Calculated properties

We ran r2SCAN meta-GGA on Fr₂PtTe₂ (#71) and found that its calculated max. energy gap near EF is 1.075 eV and its calculated ε(lowest unoccupied) − ε(highest occupied) is 1.075 eV.

When SnGe6Si (I-4) is calculated with evGW0@r2SCAN, the calculated max. energy gap near EF is 0.698 eV and the calculated ε(lowest unoccupied) − ε(highest occupied) is 0.698 eV.

We ran HSE06 hybrid DFT on sodium replacing calcium in CaLa₂Se₄ (#10) (site fraction 1/4) and found that its calculated max. energy gap near EF is 2.125 eV and its calculated ε(lowest unoccupied) − ε(highest occupied) is 0.000 eV.

When aluminum replacing rhodium in CuRhF₆ (#148) (site fraction 1/4) is calculated with HSE06 hybrid DFT, the calculated max. energy gap near EF is 2.295 eV, the calculated ε(lowest unoccupied) − ε(highest occupied) is 0.316 eV, the total magnetization of the cell is 8 μ_B and the largest atomic spin magnetic moment is 1.133 μ_B.

We ran SCAN+rVV10 on a neutral titanium self-interstitial in Ba₂ZrTiO₆ (#225) (supercell size: 40 atoms) (remark: doubtful: the moment doesn't fit the electron count, so bands are partly filled on this k-mesh) and found that its calculated max. energy gap near EF is 2.237 eV and its calculated ε(lowest unoccupied) − ε(highest occupied) is 0.000 eV. Measurements on undoped Ba2ZrTiO6 (alloy, Pm-3m) find a band gap of 3.3 eV (diffuse reflectance).

We ran DFT (PBEsol) on a neutral vacant tin site in CdZnSnSe₄ (#82) (supercell size: 35 atoms) and found that its calculated max. energy gap near EF is 0.375 eV and its calculated ε(lowest unoccupied) − ε(highest occupied) is 0.165 eV.

When Bi₆S₁₁I (#8) (dopants on mutually distant sites) is calculated with r2SCANh, the calculated max. energy gap near EF is 1.571 eV and the calculated ε(lowest unoccupied) − ε(highest occupied) is 1.571 eV.

When nitrogen replacing oxygen in SrZnO₂ (#166) (site fraction 1/14) is calculated with HSE06 hybrid DFT (remark: doubtful), the calculated max. energy gap near EF is 1.856 eV. When SrZnO2 (Pnma) is measured, the band gap is 3.95 eV (nanostructure, optical absorption edge).

When H substituting for O in BaCu2O2 (I41/amd) (1 in 12) is calculated with HSE06 hybrid DFT, the calculated max. energy gap near EF is 2.461 eV and the calculated ε(lowest unoccupied) − ε(highest occupied) is 0.000 eV.

When germanium replacing boron in AlBNP (#26) (site fraction 1/8) is calculated with HSE06 hybrid DFT, the calculated max. energy gap near EF is 1.177 eV and the calculated ε(lowest unoccupied) − ε(highest occupied) is 0.000 eV.

We ran HSE06 hybrid DFT on a neutral Mg vacancy in BaMg2S3 (Immm) (30-atom cell) (remark: doubtful: the moment doesn't fit the electron count, so bands are partly filled on this k-mesh) and found that its calculated max. energy gap near EF is 2.431 eV, its calculated ε(lowest unoccupied) − ε(highest occupied) is 0.000 eV, its total magnetization of the cell is 1.75 μ_B and its largest atomic spin magnetic moment is 0.395 μ_B.

We ran MS1 on bromine replacing chlorine in Na₃CrCl₆ (#163) (site fraction 1/24) and found that its calculated max. energy gap near EF is 3.149 eV and its calculated ε(lowest unoccupied) − ε(highest occupied) is 3.149 eV.